Simulation summary

Compound & Space group & System & Method & Remark & Result & expt. \\
\hline
Au6Cu & I4/mmm & - & BEEF-vdW & doubtful: it includes the strain energy of another functional's geometry & ΔHf 0.01 eV atom⁻¹ & - \\
Y2RuF2 & I4/mmm & - & PET-MAD-S 1.6 (machine-learned potential) & - & elastic tensor component C44 34.53 GPa; νH 0.316; longitudinal wave velocity of the polycrystalline aggregate 5.288 km s⁻¹; speed of sound (shear waves, polycrystal) 2.745 km s⁻¹; θD from the mean sound velocity 361.6 K & - \\
ilmenite-type LiNbO3 & R-3 & Ir substituting for Nb, 1 in 8 & HSE06 & - & theoretical max. energy gap near EF 1.837 eV; theoretical energy separation between the highest filled and lowest empty states 1.619 eV; total magnetization of the cell 2 μ_B; largest local spin magnetic moment μ_spin 1.020 μ_B & undoped LiNbO3 (trigonal, R3c): band gap 4.0 eV \\
ordered Sn0.25Si0.75 & P1 & V_Sn^{0} defect (site 2 of 2), 32-atom cell & SCAN+rVV10 & - & theoretical energy separation between the highest filled and lowest empty states 0.000 eV & - \\
IrIn2O6 & P42/mnm & - & HSE06 & - & magnetization M 0.11 μB per atom & - \\
YSb4Te7 & P-3m1 & Mn_Sb defect (6-fold site), 1 in 12 & PBEsol & - & average DOS within approximately ±0.4 eV of the Fermi level 0.389 states/eV per atom; spin polarization near the Fermi level -2.74 %; total magnetization of the cell 4.928 μ_B; largest local spin magnetic moment μ_spin 4.663 μ_B & - \\
ZrIr5P & P4/mmm & neutral P vacancy, 28-atom cell & r²SCAN & - & average outward displacement of the defect's nearest neighbors -0.061 Å; largest displacement magnitude among host-lattice atoms 0.061 Å & - \\
Sc6NiPt3Cu6 & P-6 & - & r²SCAN & - & ΔHf -0.58 eV atom⁻¹ & - \\
Mg6SiO8 & Fm-3m & Sb_Mg defect, 1 in 12 & r²SCAN & doubtful: the moment doesn't fit the electron count, so bands are partly filled on this k-mesh & total magnetization of the cell 0.627 μ_B; largest local spin magnetic moment μ_spin 0.125 μ_B & - \\
Zn2OSe & I-42d & - & SevenNet-l3i5 (machine-learned potential) & - & ΔHf -0.96 eV atom⁻¹ & - \\
ordered In0.5Al0.5S & C2/m & (110) facet, 5.1 Å film & PBEsol & - & surface formation energy 0.22 J/m2 & - \\
Rb2CuTaSe4 & Fddd & (010) facet, 10.4 Å film & HSE06 & - & CBM depth below vacuum 2.95 eV & - \\
SrCrO4 & Imma & - & CHGNet 0.3.0 (machine-learned potential) & - & bulk modulus K 26 GPa & - \\
PdNi2Sn & P4/mmm & Cd_Pd defect, 1 in 8 & HSE06 & doubtful: it includes the strain energy of another functional's geometry & substitutional energy 0.98 eV & - \\
CrI3 & R-3 & free-standing 2D crystal, 1 layer & rVV10 & - & theoretical band gap 1.25 eV & CrI3 (R-3): optical gap 1.51 eV (film, 2 layers, 10 K, transmission absorption spectroscopy) \\
NaHgSe & C2/m & Xe_i^{0} defect, 24-atom cell & r²SCAN & doubtful: the cell, or its vacuum, may be too small for this result & largest displacement magnitude among host-lattice atoms 2.482 Å & - \\
IrNi3Si4 & R3 & V_Ni^{0} defect, 32-atom cell & r²SCAN & - & average DOS within approximately ±0.4 eV of the Fermi level 0.282 states/eV per atom & - \\
α-GeTe & R3m & Mo_Ge defect, 1 in 16 & HSE06 & - & theoretical energy separation between the highest filled and lowest empty states 0.000 eV; total magnetization of the cell 4 μ_B; largest local spin magnetic moment μ_spin 3.057 μ_B & - \\
Sc3CuZn3Si2 & P-62m & - & vdW-DF-cx & - & average volume per atom 15.9 Å³/atom & - \\
SrCaMnO4 & I4mm & neutral Ca-on-Mn antisite, 28-atom cell & PBEsol+DMFT & - & largest long-lived d-shell local moment in the paramagnetic state 2.887 μ_B; largest unscreened (instantaneous) d-shell local moment 3.109 μ_B & - \\
Ti4CrAlN2 & P-6m2 & V_Al^{0} defect, 32-atom cell & PBEsol & - & average outward displacement of the defect's nearest neighbors -0.006 Å; largest displacement magnitude among host-lattice atoms 0.039 Å & - \\
RaCd2P2 & P-3m1 & - & N12-SX & - & theoretical minimum direct band gap 1.359 eV & - \\
YAuO2 & R-3m & - & HSE06 & doubtful: it includes the strain energy of another functional's geometry & ΔHf -2.34 eV atom⁻¹ & - \\
RhCo & P4/mmm & - & PET-OMat-S (machine-learned potential) & without LO-TO splitting & highest optical phonon frequency at Γ 225 cm⁻¹ & - \\
Sr3In2Sn2 & Immm & - & PBEsol & doubtful: it relaxed to a cell whose proportions differ from the given one's by over 8% & average DOS within approximately ±0.4 eV of the Fermi level 0.372 states/eV per atom & - \\
LaAu4Ag2 & I4/mmm & Pb_Ag defect, 25% Pb & LDA & - & average DOS within approximately ±0.4 eV of the Fermi level 0.420 states/eV per atom & - \\
scrutinyite (PbO2) & - & Sb_Pb defect, 1 in 8 & r²SCAN & - & lattice parameter a 5.009 Å; unit-cell parameter b 5.960 Å; cell length c 5.479 Å; ⟨d⟩ from the doped site to its 6 NNs 2.019 Å; volume change per atom -0.604 % & - \\
SrAuCuGe2 & I-4m2 & (100) facet, 10.9 Å film & PBEsol & - & work function 3.99 eV & - \\
LuTlPo2 & R-3m & - & PBEsol & without LO-TO splitting & highest optical phonon frequency at Γ 123 cm⁻¹ & - \\
RbK2PtO4 & I-4m2 & (100) facet, 15.8 Å film & WC & - & average DOS within approximately ±0.2 eV of the Fermi level 1.548 states/eV per atom & - \\
Pd6Ge2Sb & P-62m & (10-10) facet, 18.5 Å film & PBEsol & - & surface formation energy 1.48 J/m2 & - \\
MgPbSe2 & R3m & Bi substituting for Mg, 1 in 7 & PBEsol & - & substitutional energy 2.25 eV & - \\